Simulation summary

Q: What does r²SCAN+rVV10 give for D03 Fe3Si?
A: The net magnetic moment is 1.6 μB per atom.
When Fe3Si (Fm-3m) is measured, the saturation moment per atom is 1.15 μB (D0_3, polycrystal, 300 K, MPMS magnetometry).

Task: estimate the DFT (PBEsol) result for Co5Ni [Cmmm] (-0.8% strain applied along the [100] axis).
Answer: net magnetic moment 1.4 μB per atom

Q: What does DFT (PBEsol) give for Mn2Zr2CSi2 [I4/mmm]?
A: The net magnetic moment is 0.3 μB per atom.

Q: What does MS-B86bl give for Hf2VSe4Te2 [Cm]?
A: The net magnetic moment is 0.2 μB per atom.

Task: estimate the HSE06 hybrid DFT result for FeCo9Pt2 [P3m1] (remark: doubtful: the cells may be in different spin or electronic states, so their differences needn't come from the stated change).
Answer: net magnetic moment 1.8 μB per atom

Q: What does HSE06 hybrid DFT give for TiCo3Ni2 [Amm2] (at the lattice parameters of FeCo3Ni2)?
A: The net magnetic moment is 1.0 μB per atom.

Task: estimate the DFT (PBEsol) result for NpGa3 [P4/mmm] (+2.25% strain along the [110] axis, no transverse cell relaxation) (remark: not the ground state).
Answer: net magnetic moment 0.0 μB per atom

Q: What does DFT (PBEsol) give for FeCr2S4 [Fd-3m] (+0.5% uniaxial strain along [001])?
A: The net magnetic moment is 0.3 μB per atom.
Experiment gives unstrained FeCr2S4 (normal spinel, Fd-3m) a saturation moment per atom of 0.2686 μB (single crystal, 4.2 K, SQUID magnetometry).

Task: estimate the r2SCAN meta-GGA result for TiMnIrPd [P4_2/mmc].
Answer: net magnetic moment 1.0 μB per atom

Q: What does BEEF-vdW give for La3CeCu2O8 [Amm2]?
A: The net magnetic moment is 0.0 μB per atom.

Task: estimate the r2SCAN meta-GGA result for Ca2Ti2As2OCl2 [I4/mmm] (+0.75% (001) biaxial strain).
Answer: net magnetic moment 0.2 μB per atom

Q: What does r2SCAN meta-GGA give for Sr2MnN2O8 [C2/m] (remark: doubtful: two programs disagree under PBEsol)?
A: The net magnetic moment is 0.4 μB per atom.

Task: estimate the DFT (PBEsol) result for Fe4B3 [C2/c].
Answer: net magnetic moment 0.9 μB per atom

Task: estimate the DFT (PBEsol) result for Mn5Ta [P-62m].
Answer: net magnetic moment 0.5 μB per atom

Task: estimate the HSE06 hybrid DFT result for Ti4CoCu8Al3 [P4/mmm] (external pressure of 16 GPa) (remark: doubtful: the cell isn't fully relaxed).
Answer: net magnetic moment 0.4 μB per atom

Task: estimate the TASK result for Mg2GdNi9 [R-3m] (remark: doubtful: the run may have ended in a false, metastable or unconverged electronic or spin state).
Answer: net magnetic moment 0.9 μB per atom